First-principles data

| Compound | Symmetry | Case | Functional | Remark | Result | measured |
|---|---|---|---|---|---|---|
| CdZn4Se4S | #44 | temperature: 300 | DFT (PBEsol) | - | lattice thermal conductivity in its best direction at 300 K by the Boltzmann equation in PBEsol 10.65 W/(m K); mean lattice thermal conductivity with one isotope of each element at 300 K by the Boltzmann equation in PBEsol 9.89 W/(m K); share of the heat-carrying phonons' scattering that is by four-phonon collisions at 300 K by the Boltzmann equation in PBEsol 19.0 %; free path beyond which half of the heat is carried at 300 K by the Boltzmann equation in PBEsol 239.8 nm; lattice thermal conductivity along a at 300 K by the Boltzmann equation in PBEsol 10.65 W/(m K); lattice thermal conductivity along b at 300 K by the Boltzmann equation in PBEsol 8.37 W/(m K) | - |
| ceria (CeO2) | - | temperature: 300 | DFT (PBEsol) | - | lattice thermal conductivity in its best direction at 300 K by the Boltzmann equation in PBEsol 15.25 W/(m K); mean lattice thermal conductivity with one isotope of each element at 300 K by the Boltzmann equation in PBEsol 15.27 W/(m K); share of the heat-carrying phonons' scattering that is by four-phonon collisions at 300 K by the Boltzmann equation in PBEsol 4.0 %; free path beyond which half of the heat is carried at 300 K by the Boltzmann equation in PBEsol 12.7 nm; lattice thermal conductivity along a at 300 K by the Boltzmann equation in PBEsol 15.25 W/(m K); lattice thermal conductivity along b at 300 K by the Boltzmann equation in PBEsol 15.25 W/(m K) | thermal conductivity 11.5 W/(m K) (ceramic, 311 K, not fully dense, bulk density 6.20 g/cm3, high vacuum apparatus) |
| BaSe3 | #113 | temperature: 300 | DFT (PBEsol) | - | lattice thermal conductivity in its best direction at 300 K by the Boltzmann equation in PBEsol 1.12 W/(m K); mean lattice thermal conductivity with one isotope of each element at 300 K by the Boltzmann equation in PBEsol 1.13 W/(m K); share of the heat-carrying phonons' scattering that is by four-phonon collisions at 300 K by the Boltzmann equation in PBEsol 6.9 %; free path beyond which half of the heat is carried at 300 K by the Boltzmann equation in PBEsol 12.3 nm; lattice thermal conductivity along a at 300 K by the Boltzmann equation in PBEsol 1.12 W/(m K); lattice thermal conductivity along b at 300 K by the Boltzmann equation in PBEsol 1.12 W/(m K) | thermal conductivity 1.07 W/(m K) (polycrystal, 295 K, total thermal conductivity of a semiconductor) |
| Ag2BeSiSe4 | I-4 | temperature: 300 | DFT (PBEsol) | - | lattice thermal conductivity in its best direction at 300 K by the Boltzmann equation in PBEsol 0.95 W/(m K); mean lattice thermal conductivity with one isotope of each element at 300 K by the Boltzmann equation in PBEsol 0.88 W/(m K); share of the heat-carrying phonons' scattering that is by four-phonon collisions at 300 K by the Boltzmann equation in PBEsol 29.6 %; free path beyond which half of the heat is carried at 300 K by the Boltzmann equation in PBEsol 6.6 nm; lattice thermal conductivity along a at 300 K by the Boltzmann equation in PBEsol 0.95 W/(m K); lattice thermal conductivity along b at 300 K by the Boltzmann equation in PBEsol 0.95 W/(m K) | - |
| Hg3CdTe4 | #215 | temperature: 300 | DFT (PBEsol) | without scattering by electrons | lattice thermal conductivity in its best direction at 300 K by the Boltzmann equation in PBEsol 1.28 W/(m K); mean lattice thermal conductivity with one isotope of each element at 300 K by the Boltzmann equation in PBEsol 1.29 W/(m K); lattice thermal conductivity along a at 300 K by the Boltzmann equation in PBEsol 1.28 W/(m K); lattice thermal conductivity along b at 300 K by the Boltzmann equation in PBEsol 1.28 W/(m K); lattice thermal conductivity along c at 300 K by the Boltzmann equation in PBEsol 1.28 W/(m K) | - |
| La3YS6 | #148 | temperature: 300 | DFT (PBEsol) | - | lattice thermal conductivity in its best direction at 300 K by the Boltzmann equation in PBEsol 3.58 W/(m K); mean lattice thermal conductivity with one isotope of each element at 300 K by the Boltzmann equation in PBEsol 3.32 W/(m K); share of the heat-carrying phonons' scattering that is by four-phonon collisions at 300 K by the Boltzmann equation in PBEsol 6.4 %; free path beyond which half of the heat is carried at 300 K by the Boltzmann equation in PBEsol 62.9 nm; lattice thermal conductivity along a at 300 K by the Boltzmann equation in PBEsol 3.58 W/(m K); lattice thermal conductivity along b at 300 K by the Boltzmann equation in PBEsol 3.58 W/(m K) | - |
| Cd3BeS4 | #121 | temperature: 300 | DFT (PBEsol) | - | lattice thermal conductivity in its best direction at 300 K by the Boltzmann equation in PBEsol 7.17 W/(m K); mean lattice thermal conductivity with one isotope of each element at 300 K by the Boltzmann equation in PBEsol 7.09 W/(m K); share of the heat-carrying phonons' scattering that is by four-phonon collisions at 300 K by the Boltzmann equation in PBEsol 15.5 %; free path beyond which half of the heat is carried at 300 K by the Boltzmann equation in PBEsol 163.2 nm; lattice thermal conductivity along a at 300 K by the Boltzmann equation in PBEsol 7.17 W/(m K); lattice thermal conductivity along b at 300 K by the Boltzmann equation in PBEsol 7.17 W/(m K) | - |
| zircon LuVO4 | - | temperature: 300, grain: 20 | DFT (PBEsol) | - | lattice thermal conductivity in its best direction at 300 K by the Boltzmann equation in PBEsol 7.04 W/(m K); mean lattice thermal conductivity with one isotope of each element at 300 K by the Boltzmann equation in PBEsol 6.19 W/(m K); share of the heat-carrying phonons' scattering that is by four-phonon collisions at 300 K by the Boltzmann equation in PBEsol 7.3 %; free path beyond which half of the heat is carried at 300 K by the Boltzmann equation in PBEsol 24.1 nm; lattice thermal conductivity along a at 300 K by the Boltzmann equation in PBEsol 5.76 W/(m K); lattice thermal conductivity along b at 300 K by the Boltzmann equation in PBEsol 5.76 W/(m K) | thermal conductivity 7.5 W/(m K) (single crystal, along a, undoped, approximate literature average) |
| wurtzite CdS | - | temperature: 300 | DFT (PBEsol) | - | lattice thermal conductivity in its best direction at 300 K by the Boltzmann equation in PBEsol 13.52 W/(m K); mean lattice thermal conductivity with one isotope of each element at 300 K by the Boltzmann equation in PBEsol 13.25 W/(m K); share of the heat-carrying phonons' scattering that is by four-phonon collisions at 300 K by the Boltzmann equation in PBEsol 37.4 %; free path beyond which half of the heat is carried at 300 K by the Boltzmann equation in PBEsol 140.9 nm; lattice thermal conductivity along a at 300 K by the Boltzmann equation in PBEsol 12.31 W/(m K); lattice thermal conductivity along b at 300 K by the Boltzmann equation in PBEsol 12.31 W/(m K) | thermal conductivity 14 W/(m K) (greenockite, in the basal plane) |
| Y2O2Te | #15 | temperature: 300 | DFT (PBEsol) | - | lattice thermal conductivity in its best direction at 300 K by the Boltzmann equation in PBEsol 5.72 W/(m K); mean lattice thermal conductivity with one isotope of each element at 300 K by the Boltzmann equation in PBEsol 4.41 W/(m K); share of the heat-carrying phonons' scattering that is by four-phonon collisions at 300 K by the Boltzmann equation in PBEsol 9.0 %; free path beyond which half of the heat is carried at 300 K by the Boltzmann equation in PBEsol 5.9 nm; lattice thermal conductivity along a at 300 K by the Boltzmann equation in PBEsol 2.18 W/(m K); lattice thermal conductivity along b at 300 K by the Boltzmann equation in PBEsol 5.72 W/(m K) | - |
| chalcopyrite ZnSiAs2 | - | temperature: 300 | DFT (PBEsol) | - | lattice thermal conductivity in its best direction at 300 K by the Boltzmann equation in PBEsol 20.03 W/(m K); mean lattice thermal conductivity with one isotope of each element at 300 K by the Boltzmann equation in PBEsol 19.83 W/(m K); share of the heat-carrying phonons' scattering that is by four-phonon collisions at 300 K by the Boltzmann equation in PBEsol 12.4 %; free path beyond which half of the heat is carried at 300 K by the Boltzmann equation in PBEsol 279.3 nm; lattice thermal conductivity along a at 300 K by the Boltzmann equation in PBEsol 20.03 W/(m K); lattice thermal conductivity along b at 300 K by the Boltzmann equation in PBEsol 20.03 W/(m K) | thermal conductivity 14 W/(m K) (300 K) |
| NaBiO2 | #15 | temperature: 300, grain: 20 | DFT (PBEsol) | - | lattice thermal conductivity in its best direction at 300 K by the Boltzmann equation in PBEsol 2.93 W/(m K); mean lattice thermal conductivity with one isotope of each element at 300 K by the Boltzmann equation in PBEsol 2.12 W/(m K); share of the heat-carrying phonons' scattering that is by four-phonon collisions at 300 K by the Boltzmann equation in PBEsol 12.3 %; free path beyond which half of the heat is carried at 300 K by the Boltzmann equation in PBEsol 14.0 nm; lattice thermal conductivity along a at 300 K by the Boltzmann equation in PBEsol 2.00 W/(m K); lattice thermal conductivity along b at 300 K by the Boltzmann equation in PBEsol 1.43 W/(m K) | - |
| LuAuS2 | #194 | temperature: 300 | DFT (PBEsol) | - | lattice thermal conductivity in its best direction at 300 K by the Boltzmann equation in PBEsol 2.41 W/(m K); mean lattice thermal conductivity with one isotope of each element at 300 K by the Boltzmann equation in PBEsol 2.13 W/(m K); share of the heat-carrying phonons' scattering that is by four-phonon collisions at 300 K by the Boltzmann equation in PBEsol 18.2 %; free path beyond which half of the heat is carried at 300 K by the Boltzmann equation in PBEsol 7.2 nm; lattice thermal conductivity along a at 300 K by the Boltzmann equation in PBEsol 1.97 W/(m K); lattice thermal conductivity along b at 300 K by the Boltzmann equation in PBEsol 1.97 W/(m K) | - |
| Ba3Ta2O8 | I41/a | temperature: 300 | DFT (PBEsol) | - | lattice thermal conductivity in its best direction at 300 K by the Boltzmann equation in PBEsol 1.52 W/(m K); mean lattice thermal conductivity with one isotope of each element at 300 K by the Boltzmann equation in PBEsol 1.46 W/(m K); share of the heat-carrying phonons' scattering that is by four-phonon collisions at 300 K by the Boltzmann equation in PBEsol 5.3 %; free path beyond which half of the heat is carried at 300 K by the Boltzmann equation in PBEsol 23.8 nm; lattice thermal conductivity along a at 300 K by the Boltzmann equation in PBEsol 1.52 W/(m K); lattice thermal conductivity along b at 300 K by the Boltzmann equation in PBEsol 1.52 W/(m K) | - |
| orthorhombic ZnSiN2 | #33 | temperature: 300, grain: 20 | DFT (PBEsol) | - | lattice thermal conductivity in its best direction at 300 K by the Boltzmann equation in PBEsol 60.03 W/(m K); mean lattice thermal conductivity with one isotope of each element at 300 K by the Boltzmann equation in PBEsol 54.66 W/(m K); share of the heat-carrying phonons' scattering that is by four-phonon collisions at 300 K by the Boltzmann equation in PBEsol 4.4 %; free path beyond which half of the heat is carried at 300 K by the Boltzmann equation in PBEsol 713.1 nm; lattice thermal conductivity along a at 300 K by the Boltzmann equation in PBEsol 47.55 W/(m K); lattice thermal conductivity along b at 300 K by the Boltzmann equation in PBEsol 50.91 W/(m K) | - |
| kesterite Ag2ZnSnTe4 | - | temperature: 300 | DFT (PBEsol) | without scattering by electrons | lattice thermal conductivity in its best direction at 300 K by the Boltzmann equation in PBEsol 2.27 W/(m K); mean lattice thermal conductivity with one isotope of each element at 300 K by the Boltzmann equation in PBEsol 2.27 W/(m K); lattice thermal conductivity along a at 300 K by the Boltzmann equation in PBEsol 2.27 W/(m K); lattice thermal conductivity along b at 300 K by the Boltzmann equation in PBEsol 2.27 W/(m K); lattice thermal conductivity along c at 300 K by the Boltzmann equation in PBEsol 2.22 W/(m K) | - |
| Ba2SnS4 | #14 | temperature: 300 | DFT (PBEsol) | - | lattice thermal conductivity in its best direction at 300 K by the Boltzmann equation in PBEsol 0.62 W/(m K); mean lattice thermal conductivity with one isotope of each element at 300 K by the Boltzmann equation in PBEsol 0.55 W/(m K); share of the heat-carrying phonons' scattering that is by four-phonon collisions at 300 K by the Boltzmann equation in PBEsol 12.6 %; free path beyond which half of the heat is carried at 300 K by the Boltzmann equation in PBEsol 9.7 nm; lattice thermal conductivity along a at 300 K by the Boltzmann equation in PBEsol 0.48 W/(m K); lattice thermal conductivity along b at 300 K by the Boltzmann equation in PBEsol 0.54 W/(m K) | - |
| Cu2InAlTe4 | #82 | temperature: 300 | DFT (PBEsol) | - | lattice thermal conductivity in its best direction at 300 K by the Boltzmann equation in PBEsol 8.75 W/(m K); mean lattice thermal conductivity with one isotope of each element at 300 K by the Boltzmann equation in PBEsol 8.58 W/(m K); share of the heat-carrying phonons' scattering that is by four-phonon collisions at 300 K by the Boltzmann equation in PBEsol 18.4 %; free path beyond which half of the heat is carried at 300 K by the Boltzmann equation in PBEsol 190.6 nm; lattice thermal conductivity along a at 300 K by the Boltzmann equation in PBEsol 8.75 W/(m K); lattice thermal conductivity along b at 300 K by the Boltzmann equation in PBEsol 8.75 W/(m K) | - |
| Ag2MgSiTeS3 | #8 | temperature: 300 | DFT (PBEsol) | - | lattice thermal conductivity in its best direction at 300 K by the Boltzmann equation in PBEsol 1.01 W/(m K); mean lattice thermal conductivity with one isotope of each element at 300 K by the Boltzmann equation in PBEsol 0.70 W/(m K); share of the heat-carrying phonons' scattering that is by four-phonon collisions at 300 K by the Boltzmann equation in PBEsol 34.3 %; free path beyond which half of the heat is carried at 300 K by the Boltzmann equation in PBEsol 3.5 nm; lattice thermal conductivity along a at 300 K by the Boltzmann equation in PBEsol 0.56 W/(m K); lattice thermal conductivity along b at 300 K by the Boltzmann equation in PBEsol 1.01 W/(m K) | - |
| chalcopyrite AgGaSe2 | I-42d | temperature: 300 | DFT (PBEsol) | - | lattice thermal conductivity in its best direction at 300 K by the Boltzmann equation in PBEsol 1.07 W/(m K); mean lattice thermal conductivity with one isotope of each element at 300 K by the Boltzmann equation in PBEsol 1.06 W/(m K); share of the heat-carrying phonons' scattering that is by four-phonon collisions at 300 K by the Boltzmann equation in PBEsol 32.4 %; free path beyond which half of the heat is carried at 300 K by the Boltzmann equation in PBEsol 11.2 nm; lattice thermal conductivity along a at 300 K by the Boltzmann equation in PBEsol 1.07 W/(m K); lattice thermal conductivity along b at 300 K by the Boltzmann equation in PBEsol 1.07 W/(m K) | thermal conductivity 1.1 W/(m K) (single crystal, in the basal plane) |
| Ca3Ga2Ge4O14 | #5 | temperature: 300 | DFT (PBEsol) | - | lattice thermal conductivity in its best direction at 300 K by the Boltzmann equation in PBEsol 1.41 W/(m K); mean lattice thermal conductivity with one isotope of each element at 300 K by the Boltzmann equation in PBEsol 1.21 W/(m K); share of the heat-carrying phonons' scattering that is by four-phonon collisions at 300 K by the Boltzmann equation in PBEsol 28.8 %; free path beyond which half of the heat is carried at 300 K by the Boltzmann equation in PBEsol 1.2 nm; lattice thermal conductivity along a at 300 K by the Boltzmann equation in PBEsol 1.15 W/(m K); lattice thermal conductivity along b at 300 K by the Boltzmann equation in PBEsol 1.07 W/(m K) | - |
| stannite-type Cu2CdSiTe4 | - | temperature: 300 | DFT (PBEsol) | - | lattice thermal conductivity in its best direction at 300 K by the Boltzmann equation in PBEsol 5.65 W/(m K); mean lattice thermal conductivity with one isotope of each element at 300 K by the Boltzmann equation in PBEsol 5.37 W/(m K); share of the heat-carrying phonons' scattering that is by four-phonon collisions at 300 K by the Boltzmann equation in PBEsol 18.6 %; free path beyond which half of the heat is carried at 300 K by the Boltzmann equation in PBEsol 122.0 nm; lattice thermal conductivity along a at 300 K by the Boltzmann equation in PBEsol 5.65 W/(m K); lattice thermal conductivity along b at 300 K by the Boltzmann equation in PBEsol 5.65 W/(m K) | - |
| BaY2S4 | #62 | temperature: 300 | DFT (PBEsol) | - | lattice thermal conductivity in its best direction at 300 K by the Boltzmann equation in PBEsol 4.49 W/(m K); mean lattice thermal conductivity with one isotope of each element at 300 K by the Boltzmann equation in PBEsol 2.94 W/(m K); share of the heat-carrying phonons' scattering that is by four-phonon collisions at 300 K by the Boltzmann equation in PBEsol 4.7 %; free path beyond which half of the heat is carried at 300 K by the Boltzmann equation in PBEsol 32.9 nm; lattice thermal conductivity along a at 300 K by the Boltzmann equation in PBEsol 2.10 W/(m K); lattice thermal conductivity along b at 300 K by the Boltzmann equation in PBEsol 4.49 W/(m K) | - |